DFT results

[DFT (r2SCAN)] Y3Ni2Si2 (space group Pbcm): shear modulus = 48 GPa, Young modulus = 125 GPa
[r2SCAN+rVV10] Cd4OS3 (space group Pmn21), (110) surface: γ_surf = 0.58 J/m²
[r2SCAN+U] NiVO4 (space group C2/m) (remark: the magnetic order is undecided): largest local moment = 1.06 μ_B, saturation magnetization = 0.17 T, absolute spin polarisation at the Fermi level = 100 %, FM stabilisation energy against the most favourable competing order = 2 meV per magnetic atom
[r2SCAN+rVV10] CuGaSiSe4 (space group I-4): shear modulus = 28 GPa, Young modulus = 70 GPa
[r2SCAN+rVV10] HgBiAs (space group C2/m): formation enthalpy = 0.02 eV atom⁻¹
[hybrid DFT (HSE06)] MnFeGaO4 (space group Imma): formation enthalpy = -1.91 eV atom⁻¹
[hybrid DFT (HSE06)] P2Cl4 (space group P21/c): calculated energy band gap = 2.92 eV
[DFT (r2SCAN)] Ag2HgSiSeS3 (space group P1), spin-paired calculation: bulk modulus B0 = 40 GPa
[DFT (r2SCAN)] Ta5N6 (space group P63/mcm): density = 13.53 g/cc, energy relative to competing phases = 18 meV per atom, cohesive energy Ec = 7.54 eV atom⁻¹, Fermi-level density of states = 0.35 per eV per atom
[DFT (r2SCAN)] NdSb (space group Fm-3m) (remark: 4f moments left out): magnetization M = 0.00 μB/atom [experiment: saturation moment per atom = 1.405 μB (single crystal, in a saturating field, 1.8 K, high-field magnetization)]
[the RPA on a second structure type (on r2SCAN's orbitals)] wurtzite ZnTe (space group P63mc): RPA relative energy of the rock-salt structure = 328 meV per atom
[DFT (r2SCAN)] cubic Na2WO4, (310) surface: γ_surf = 0.60 J/m²
[DFT (r2SCAN)] Cu2MgGeTe4 (space group I-42m), (001) surface: γ_surf = 0.32 J/m²
[DFT (r2SCAN)] CeRuGe5 (space group C2/m) (remark: the magnetic order is undecided): largest local moment = 0.79 μ_B, saturation magnetization = 0.00 T, absolute spin polarisation at the Fermi level = 0.00 %, FM stabilisation energy against the most favourable competing order = -2 meV per magnetic atom
[DFT (r2SCAN)] FeCoB (space group Fmmm), (130) surface: E_vac − EF = 4.81 eV
[DFT (r2SCAN)] Ca3Pt4Ge4 (space group Immm): formation enthalpy = -0.84 eV atom⁻¹